crystal & symmetry & system & theory & remark & calculated band gap [eV] & measured \\
\hline
BeZn3O4 & I-42m & at 5 GPa & DD-PBE0 & - & 4.3 & - \\
MoCr & Fd$\bar{3}$m & with the lattice vectors of VMo & HSE06 & - & 0.0 & - \\
ScGaN2 & Amm2 & - & PBE0 & - & 2.6 & - \\
chromium mononitride (CrN) & P6$_3$mc & with the lattice vectors of MoN & PBEsol+DMFT & - & 0.0 & - \\
zinc-blende boron phosphide & - & uniaxially strained by +1% along [110] & PBE0 & - & 2.6 & unstrained BP (F-43m): band gap 2.0 eV (300 K) \\
PbMnF$_6$ & P$\bar{1}$ & with the lattice vectors of MnSnF$_6$ & HISS & - & 4.6 & - \\
In3AlN3As & Pmm2 & - & PBEsol & - & 0.0 & - \\
Au$_3$Mn$_2$Mg & P4/mmm & - & LDA & not the ground state & 0.0 & - \\